First-principles data

With DFT-r2SCAN, we obtain for ZrCuAl in Imma (-3% uniaxial strain along [010]) a volume of 15.9 Å³ per atom. With DFT-PBEsol, we obtain for CaNiN in P4/mmm (-1.6% uniaxial strain along [001]) a volume of 14.4 Å³ per atom. Experimentally, unstrained CaNiN (P42/mmc) has a volume of 14.98 Å³/atom (diffraction).